| formula | symmetry | case | experiment | theory | remark | result |
|---|---|---|---|---|---|---|
| Zr2Fe3Si(10-10) surface | P63/mmc, No. 194 | 12.8 Å film | - | HSE | - | calculated band gap 0.00 eV |
| AuCu2Zn(110) surface | Pmm2, No. 25 | 6.5 Å film | - | HSE12s | doubtful | DOS within ~0.2 eV of EF 0.291 states/eV per atom |
| Cd2Zn3S2Se3(11-20) surface | R3m, No. 160 | 6.0 Å film | - | r²SCAN | - | surface formation energy 0.42 J m-2 |
| InSiS3 | P-31m | - | - | rev-vdW-DF2 | - | bulk modulus B 35 GPa |
| Fe(10-10) surface | P6/mmm, No. 191 | 4.5 Å film | Fe (Im-3m): mean surface energy = 2.1 J/m² (generally measured just below the melting point) | GGA-PBEsol | - | surface formation energy 2.84 J m-2 |
| TaMo3SeS5Te2 | Cm | - | - | rev-vdW-DF2 | doubtful: it includes the strain energy of another functional's geometry | E_f -0.81 eV per atom |
| ordered Hf1.5Zr0.5Co | Pmc21, No. 26 | - | - | DFT-LDA | - | DOS within ~0.4 eV of EF 0.790 states/eV per atom |
| NiHf | P31m | - | NiHf (Cmcm): formation enthalpy = -96.7 kJ/mol (by direct synthesis calorimetry) | SCAN | doubtful: it includes the strain energy of another functional's geometry | E_f -0.46 eV per atom |
| Y6InTe5 | C2/m, No. 12 | neutral vacancy on the tellurium sublattice (VTe) (site 1 of 3), 36-atom cell | - | MS-PBEl | - | DOS within ~0.4 eV of EF 0.432 states/eV per atom |
| MgCoCuO4 | Imma, No. 74 | neutral vacancy on the oxygen sublattice (VO) (4-fold site), 28-atom cell | - | HISS | - | calculated largest gap near EF 1.570 eV; calculated E_LUMO − E_HOMO 1.570 eV; total spin magnetic moment of the cell 8 μ_B; largest atomic spin magnetic moment 1.756 μ_B |
| LiFeO3 | Pnna | (100) surface, 9.5 Å film | - | GGA-PBEsol | not the ground state | vacuum work function 6.53 eV |
| ordered Hf0.5Ti0.5N | R3m, No. 160 | neutral interstitial boron (B(i)), 28-atom cell | - | r2SCAN+SOC | - | DOS within ~0.4 eV of EF 0.369 states/eV per atom |
| Rb2PBr5 | I4mm | (100) surface, 19.3 Å film | - | r²SCAN | - | mean nearest-neighbour (NN) spacing 2.737 angstrom; film thickness measured between the outermost atomic centers 19.27 angstrom; shortest interatomic distance 2.239 angstrom |
| Li2Cd2PSb | R3m, No. 160 | neutral vacancy on the lithium sublattice (VLi) (4-fold site), 24-atom cell | - | HSE | - | calculated largest gap near EF 0.332 eV; calculated E_LUMO − E_HOMO 0.000 eV |
| Sc3AuAl2(110) surface | P4/mmm, No. 123 | 7.2 Å film | - | AM05 | - | calculated band gap 0.00 eV |
| PdAl3 | P21/m | Si substituting for Al (3-fold site), 1 in 36 | - | GGA-PBEsol | - | cell length a 3.239 angstrom; b lattice parameter 8.245 angstrom; lattice parameter c 4.905 angstrom; average bond length at the dopant site (3 nearest neighbors) 2.601 angstrom; per-atom volume change ΔV/V0 -0.109 % |
| CoCrAs2(100) surface | Pmn21, No. 31 | 3.5 Å film | - | r2SCAN+rVV10 | - | vacuum work function 5.16 eV |
| Ti3MoRh2 | P4/mmm, No. 123 | - | - | GGA-PBEsol | - | lowest zone-centre optic mode frequency (negative when imaginary) 89.72 cm^-1 |
| FeCo3B2 | Fmm2, No. 42 | - | - | r²SCAN | - | E_f -0.23 eV per atom |
| NbWS3Se | - | neutral S-on-Se antisite in a sheet, 36-atom cell | - | rMS-RPBEl | - | DOS within ~0.4 eV of EF 0.412 states/eV per atom |
| Co2Pd9Au | P4/mmm, No. 123 | substitutional manganese impurity at the cobalt site (MnCo), 1 in 8 | - | GGA-PBEsol | - | cell length a 3.847 angstrom; lattice parameter c 11.57 angstrom; average bond length at the dopant site (12 nearest neighbors) 2.712 angstrom; per-atom volume change ΔV/V0 0.349 % |
| TaAu5(110) surface | P4/mmm, No. 123 | 4.1 Å film | - | GGA-PBEsol | - | DOS within ~0.2 eV of EF 0.595 states/eV per atom |
| Ba2LaAg6 | P6/mmm, No. 191 | - | - | MACE-MPA-0 (machine-learned potential) | - | isotropic shear modulus μ (Hill approximation) 13.64 GPa; polycrystalline Young's modulus (Hill) 36.11 GPa; C11 62.99 GPa; C12 37.05 GPa; C13 22.50 GPa; C33 36.67 GPa |
| WMoS2Se2 | C2/m | sheet, 3 layers | - | HSEsol | doubtful | E_vac − E_CBM 3.54 eV |